- TiNbMo2 in Fm-3m: r²SCAN C44 23.03 GPa, VRH Poisson's ratio 0.414, longitudinal wave speed cL in a polycrystal 5.402 km/s, speed of sound (shear waves, polycrystal) 2.066 km/s, Debye temperature (elastic) 275.8 K
- Pb2HfZrO6 in P4/mmm, at a pressure of 8 GPa: LDA relative volume variation -3.844 %
- PdNi2 in P-3m1, [0001] axis strained by +2%, remaining dimensions unchanged: PBEsol (remark: doubtful: the run may have ended in a false, metastable or unconverged electronic or spin state) N(E) within ~0.2 eV of EF 1.253 states/eV per atom, Fermi-surface average of vF 2.683 10⁵ m/s, maximum spin magnetic moment on a single atom 0.001 μ_B, E(ε) − E(0) 51.42 meV per atom, uniaxial stress (tension positive) 36.76 GPa
- MgZn4O5 in Imm2, +1.2% uniaxial strain along [010]: PBEsol electron effective mass 0.18 m_e
- InBN2 in R-3m: PBEsol calculated smallest valence-to-conduction band gap at the same k-point 0.699 eV
- BiSbSe2Te, two-dimensional (2D) nanosheet, uniaxially strained by +2% along a shortest lattice vector: PET-MAD-S 1.6+D3(BJ) (machine-learned potential) E(ε) − E(0) 2.053 meV per atom, 2D uniaxial stress σ (positive in tension) 1.057 N/m
- Ta4InTe4Se4 in F-43m: PBEsol formation energy from the elements -0.55 eV/atom
- CuAu-ordered Ga2AsSb in P-4m2: PBEsol (remark: without LO-TO splitting) maximum zone-center phonon frequency (no LO-TO splitting) 234 cm^-1
- InAlP2 in P-4m2: GFN1-xTB (tight binding) V/N 23.7 Å3/atom
- Si3C2Sn in P3m1: rev-vdW-DF2 (remark: doubtful: the k-mesh, or the interpolation on it, may be too coarse) N(E) within ~0.2 eV of EF 0.327 states/eV per atom
- Zr2InC MAX phase in P63/mmc, ε_biax = +1% in the (0001) plane: rSCAN (remark: doubtful: the average over energy may be far from the value at the Fermi level itself, and can even change the other way) N(E) within ~0.2 eV of EF 0.270 states/eV per atom
- YGa2N3 in Immm: PBEsol Debye temperature (elastic) 514.5 K
- Li6CSe in P-6m2: SCAN formation energy from the elements -0.32 eV/atom
- BaCdSi2 in Amm2: PBEsol V/N 25.5 Å3/atom
- rutile hafnium oxide in P42/mnm, at a pressure of 6 GPa: PBE relative volume variation -2.655 %
- Ba2ZrTiO6 in P4/mmm: r²SCAN calculated smallest valence-to-conduction band gap at the same k-point 2.401 eV
- MoSSe, two-dimensional (2D) nanosheet, ε_biax = -2% in plane: GFN1-xTB (tight binding) lowest zone-centre optic mode frequency (negative when imaginary) 106.5 cm^-1
- ZrTaNbN3 in C2/m: PBE formation energy from the elements -1.23 eV/atom
- Bi4NO4Br in C2/m, uniaxially strained by -1.5% along [010]: PBE E(ε) − E(0) 1.558 meV per atom, uniaxial stress (tension positive) -1.700 GPa
- rutile germanium dioxide, fixed VO2 cell: r²SCAN shear modulus (VRH average) 131.9 GPa, Hill Young's modulus EH 319.0 GPa, C11 235.9 GPa, C12 93.77 GPa, C13 142.4 GPa; vs experimental value: unstrained GeO2 (P42/mnm): C11 = 337.2 GPa (single crystal, ultrasonics); unstrained GeO2 (rutile structure, P42/mnm): shear modulus = 150.8 GPa (298 K, isotropic average), C12 = 188.2 GPa (298 K), C13 = 187.4 GPa (298 K); unstrained GeO2 (tetragonal, P42/mnm): Young's modulus = 378 GPa (isotropic average)
- Mn3Fe3Ga2 in C2/m: optB86b-vdW magnetization M 1.24 μB per atom
- H12CuGeN2O6 in P-1, fixed H12CuSnN2O6 cell: r²SCAN calculated E_gap 1.68 eV
- L12 PtFe3 in Pm-3m: PBE formation energy from the elements -0.07 eV/atom
- Si3C in P-4m2, ε_biax = +1.2% in the (001) plane: r2SCAN+D3(BJ) N(E) within ~0.2 eV of EF 0.064 states/eV per atom
- GaBNP in P-6m2, ε_biax = +1.2% in the (0001) plane: CHGNet 0.3.0+D3(BJ) (machine-learned potential) V/N 15.1 Å3/atom
- BiSbTe4 in C2/m: PBEsol length of lattice vector a 6.947 Å, b-axis length 4.546 Å, unit-cell parameter c 11.94 Å, theoretical density 7.407 g/cm^3, mean nearest-neighbor separation 3.078 Å, β (conventional cell) 90.48 deg
- Mg6S2Se3Te in P3m1: PBE calculated E_gap 1.64 eV
- cobalt aluminide in P213: PBE lowest zone-centre optic mode frequency (negative when imaginary) 137.7 cm^-1
- WSeTe in P-6m2: LDA calculated E_gap 0.67 eV
- Lu2AgTl in Fm-3m, at 3 GPa: PBEsol V/N 22.3 Å3/atom
- Na2O in Fm-3m, +1.5% shear strain between [001] and [110]: PBEsol E(ε) − E(0) 0.249 meV per atom, shear stress component 0.387 GPa
- YAgTi2O6 in I-42m: PBE calculated E_gap 1.46 eV